tetragonal BeTa2 (I4/mcm) | GGA-PBEsol | bulk resistivity × MFP, c direction: 7.169 10⁻¹⁶ Ω m²
rhombohedral GaAg2Ba (R-3m), +0.5% biaxial strain parallel to (0001) | PET-MAD-S 1.6 (machine-learned potential) | ΔE vs. the undeformed cell: 0.540 meV atom⁻¹ | mean biaxial stress (tension positive): 0.670 GPa
monoclinic Al6Cu2Rh (C2/m) | r²SCAN | mean atomic volume: 16.4 Å^3/atom
cubic PtCs2Cl6 (Fm-3m), +1.5% axial strain in the [001] direction | r²SCAN | softest optical mode frequency at q = 0 (negative if unstable): 49.75 cm⁻¹ | mean high-frequency relative permittivity: 2.979 | long-wavelength refractive index n_∞ averaged over polarisation directions: 1.726 | refractive index difference n_e − n_o: 0.000; vs experimental value: PtCs2Cl6 (Fm-3m): refractive index 1.757 (on a powder)
CdZn3SeTe3 (P3m1) | r²SCAN | mean atomic volume: 28.7 Å^3/atom
orthorhombic Ni2FeMn (Imm2), +1% biaxial strain parallel to (001) | MACE-MPA-0 (machine-learned potential) | mean atomic volume: 11.7 Å^3/atom
Ti2SiGe (Pmmm) | GGA-PBEsol | mean atomic volume: 14.9 Å^3/atom
orthorhombic CdSrBaO3 (Imm2) | GGA-PBE | harmonic mean of the directional hole effective masses: 1.400 m_e
orthorhombic AlGa3N4 (Amm2), -1% axial strain in the [010] direction | GGA-PBEsol | first-shell Al bond distance (max.): 1.907 angstrom | mean lateral strain ε_lat: 0.249 %
orthorhombic In3PAs2 (Imm2) | GFN1-xTB (tight binding) | bulk elastic modulus: 57 GPa
anatase HfO2, -0.5% biaxial strain parallel to (001) | MACE-MPA-0+D3(BJ) (machine-learned potential) | ΔE vs. the undeformed cell: 0.563 meV atom⁻¹ | mean biaxial stress (tension positive): -1.296 GPa
tetragonal CuYLaS4 (I4mm), at 10 GPa | PET-MAD-S 1.6 (machine-learned potential) | mean atomic volume: 18.5 Å^3/atom
hexagonal Ag2La (P6/mmm) | r²SCAN | softest optical mode frequency at q = 0 (negative if unstable): 79.05 cm⁻¹
monoclinic CuCo7Ta4 (C2/m), -0.5% biaxial strain parallel to (100) | EAM (force field) | mean atomic volume: 13.0 Å^3/atom
chalcopyrite SnZnAs2 | GGA-PBEsol | mean atomic volume: 25.1 Å^3/atom; vs experimental value: volume 25.04 Å³/atom (diffraction)
Ni2Cu5 (C2/m), +1.2% biaxial strain in the (001) plane | CHGNet 0.3.0 (machine-learned potential) | ΔE vs. the undeformed cell: 1.315 meV atom⁻¹ | mean biaxial stress (tension positive): 1.534 GPa
cubic GaLiC (F-43m) | BLYP | conduction-band effective mass: 0.32 m_e
orthorhombic AlSc2N3 (Immm) | LDA | calculated minimum direct band gap: 1.423 eV
rhombohedral AlCuSSe (R3m), -2.25% biaxial strain parallel to (11-20) | GGA-PBE | ΔE vs. the undeformed cell: 5.213 meV atom⁻¹ | mean biaxial stress (tension positive): -1.913 GPa
Ga3AlN2As2 (Cm) | GGA-PBE | calculated density: 5.028 g/cm3 | mean NN distance: 2.104 angstrom | unit-cell edge length a: 12.35 angstrom | b-axis length: 3.578 angstrom | cell length c: 6.279 angstrom | lattice angle β of the conventional cell: 99.76 °
LaSbN2Cl2 (Pmm2) | PBE+D3(BJ) | calculated density: 4.531 g/cm3 | mean NN distance: 2.370 angstrom | unit-cell edge length a: 3.705 angstrom | b-axis length: 4.132 angstrom | cell length c: 8.607 angstrom | mean bond length between the Cl site and its 2 nearest neighbours: 2.731 angstrom
trigonal Al3Ni2Rh (P-3m1) | GGA-PBE | ρλ perpendicular to the c-axis: 8.490 10⁻¹⁶ Ω m² | bulk resistivity × MFP, c direction: 7.569 10⁻¹⁶ Ω m² | polycrystalline Poisson's ratio ν (Hill average): 0.365 | longitudinal sound speed in the polycrystalline material: 5.999 km/s | speed of sound (shear waves, polycrystal): 2.766 km/s | θ_D from the mean sound velocity: 397.7 K
orthorhombic Ni5Zr3Si8 (Pmm2), at 2 GPa | GGA-PBE | mean density of states in a window of roughly ±0.4 eV centred on E_F: 0.488 states/eV per atom
tetragonal Ni6FeMn (P4/mmm) | GGA-PBEsol | mean density of states in a window of roughly ±0.2 eV centred on E_F: 0.750 states/eV per atom | spin polarization near E_F: -36.35 % | maximum site-projected spin moment: 3.200 μB
Dy2Hf2O7 (Fd-3m), +1.5% uniaxial strain along [110], other dimensions held | GGA-PBEsol (remark: doubtful: the gap is so narrow that the bands may be crossed or inverted) | calculated band gap E_g: 0.08 eV
wurtzite BN | rVV10 | calculated minimum direct band gap: 8.238 eV; vs experimental value: BN (hexagonal (h-BN), P63/mmc): smallest direct gap 6.45 eV (film, doped, 300 K, photocurrent excitation spectroscopy)
hexagonal Sn2Mn3V3 (P-6m2) | WC | mean density of states in a window of roughly ±0.2 eV centred on E_F: 0.903 states/eV per atom | spin polarization near E_F: 14.88 % | maximum site-projected spin moment: 1.451 μB
orthorhombic Ag3W4 (Fmm2), uniaxially strained by -4.5% along [001], zero transverse strain | r²SCAN | mean NN distance: 2.699 angstrom | shortest center-to-vertex distance in the Ag coordination polyhedron: 2.718 angstrom | first-shell Ag bond distance (max.): 3.184 angstrom
monoclinic Pt6Mo2W (C2/m), uniaxially strained by -2.4% along [001], zero transverse strain | GGA-PBEsol | mean density of states in a window of roughly ±0.2 eV centred on E_F: 0.535 states/eV per atom | ΔE vs. the undeformed cell: 17.07 meV atom⁻¹ | uniaxial stress (+ tensile, − compressive): -15.66 GPa
hexagonal perovskite NiRbCl3, -2.25% biaxial strain parallel to (0001) | SevenNet-l3i5 (machine-learned potential) (remark: without LO-TO splitting) | highest phonon wavenumber at q = 0 (without LO–TO splitting): 284 cm⁻¹
Y3Sc2InSb6 (P3m1) | r²SCAN+SOC | mean density of states in a window of roughly ±0.4 eV centred on E_F: 0.280 states/eV per atom
RuFe (R-3m) | vdW-DF2 (remark: not the ground state) | mean density of states in a window of roughly ±0.2 eV centred on E_F: 1.161 states/eV per atom | mean Fermi speed: 4.100 10⁵ m/s | spin polarization near E_F: -5.21 % | maximum site-projected spin moment: 2.237 μB